DFT results

## tetragonal Ag9InAl2 (P4/mmm)
r2SCAN results
absorption cross section per particle volume (C_abs/V) for a small sphere immersed in water, 400 to 700 nm: 22 μm²/μm³
absorption cross section per particle volume (C_abs/V) for a small sphere immersed in water, 700 to 1350 nm: 2.3 μm²/μm³

## tetragonal Rb3YF6 (I4/mmm)
r2SCAN results
ab-plane effective electron mass: 0.55 m₀
electron effective mass along c: 0.68 m₀

## monoclinic Mn3In2Sb3O14 (C2/m), 121Sb Mössbauer parameters
r2SCAN results
average isomer shift relative to InSb: 8.45 mm/s

## monoclinic CsNiO2 (C2/m)
r2SCAN+U results
average Bader charge of Cs: 0.87 e
average Bader charge of Ni: 1.26 e
average Bader charge of O: -1.07 e

## monoclinic Ba2Al2S5 (C2/c)
r2SCAN + SOC results
bandgap (r2SCAN, SOC included): 3.68 eV

## orthorhombic BaCuV2O7 (Pnma)
r2SCAN results
elastic constant C44: 55.6 GPa
elastic constant C55: 19.4 GPa
elastic constant C66: 16.4 GPa

## orthorhombic SrAg10Al2 (Fmmm)
r2SCAN results
formation energy per atom: -0.12 eV atom⁻¹

## monoclinic Ba6Rh2Au (C2/m)
r2SCAN results
unscreened free-electron (Drude) plasma energy: 1.91 eV
minimum principal-axis bare plasma energy ħω_p,min: 1.73 eV
lowest plasmon frequency: 7.84 eV
solar-weighted absorptance of an optically thick sample: 54 %
daylight transmittance of a 10 nm film: 46 %
energy width ΔE of the hyperbolic window: 0.00 eV

## monoclinic Na2Am(CO3)(PO4) (P2_1/m)
r2SCAN results
saturation magnetic polarisation Js: 0.41 T

## orthorhombic Nb2VIr (Ama2)
r2SCAN results
calculated band gap with SOC: 0.00 eV

## orthorhombic AuGa (Pnma)
r2SCAN results
average volume per atom: 17.7 Å^3/atom
experiment: volume 17.14 Å³/atom (diffraction)

## LiBaTmTe3 (Cmcm)
r2SCAN+rVV10 results
electron DOS effective mass: 0.46 m₀
conduction band effective density of states Nc at room temperature: 7.9e+18 cm^-3
splitting between the lowest and second-lowest conduction bands: 0.51 eV
hole effective mass: 0.51 m₀
hole density-of-states effective mass: 0.62 m₀
valence band effective density of states Nv at room temperature: 1.2e+19 cm^-3